{"formula": "wurtzite HgSe", "sg": "P63mc", "case": "(11-20) surface, 4.3 Å film", "xc": "PBEsol", "valence band maximum below the vacuum level [eV]": 5.46, "measured": "HgSe (F-43m): ionisation energy 5.8 eV (photoelectric threshold)"}
{"formula": "zinc-blende indium antimonide(110) surface", "case": "6.9 Å film", "xc": "SevenNet-0 (machine-learned potential)", "surface formation energy [J/m2]": 0.32}
{"formula": "cubic strontium fluoride(111) surface", "case": "16.9 Å film", "xc": "PW91", "remark": "doubtful: it includes the strain energy of another functional's geometry", "surface formation energy [J/m2]": 0.35, "measured": "surface energy 0.42 J/m² (single crystal, (111) face, cleavage)"}
{"formula": "strontium gallium tantalate (Sr2GaTaO6)", "sg": "I4/m, No. 87", "case": "N_O (6-fold site), 1 in 24", "xc": "PBE", "unit cell dimension a [Å]": 5.636, "c-axis length [Å]": 8.022, "doped-site bond distance d_avg, averaged over the 2 nearest neighbours [Å]": 1.994, "ΔV/V (per-atom volumes) [%]": 0.548}
{"formula": "hafnium germanate (HfGeO4)", "sg": "Cmmm, No. 65", "xc": "PET-OMat-S (machine-learned potential)", "V/N [Å^3/atom]": 11.3, "measured": "HfGeO4 (I41/a): volume 10.34 Å³/atom (diffraction)"}
{"formula": "corundum-type indium oxide(0001) surface", "case": "7.3 Å film", "xc": "PBEsol", "surface formation energy [J/m2]": 1.14}
{"formula": "Ti3CN2", "sg": "Immm", "xc": "PBEsol", "DOS within ~0.2 eV of EF [states/eV per atom]": 0.350}
{"formula": "shandite Co3Sn2S2", "case": "V_Co×, 28-atom cell", "xc": "PBE", "theoretical ε(lowest unoccupied) − ε(highest occupied) [eV]": 0.000}